formula, symmetry, functional, remark, result, observed
orthorhombic Cs3OH(OH)2·2H2O, Amm2, r2SCAN meta-GGA, -, magnetic moment per atom 0.00 Bohr magnetons per atom, -
monoclinic NaBe2F5, Cm, HSE06 hybrid DFT, -, theoretical band gap 8.75 eV, -
monoclinic TlMnF4, C2/c, r2SCAN+U+rVV10, -, mean atomic volume 14.7 Å³ per atom, -
EuIn2P2, P63/mmc, r2SCAN+rVV10, -, ΔH_f -0.80 eV atom⁻¹, -
AgSbTeSe, R3m, HSE06+D3, -, ΔH_f -0.17 eV atom⁻¹, -
Ca2CoO4, P21/c, r2SCAN+U, the magnetic order is undecided, maximum magnetic moment on an individual atom 2.35 μ_B; volume magnetization μ_0M 0.00 T; energy advantage of parallel spin alignment over the best alternative arrangement 0.0 meV per magnetic atom, -
monoclinic VO, C2/m, r2SCAN meta-GGA, -, mean atomic volume 9.9 Å³ per atom, VO (Fm-3m): volume = 8.74 Å³/atom (diffraction)
tetragonal CsTl2F7, I4/mmm, r2SCAN meta-GGA, -, theoretical band gap 1.86 eV, -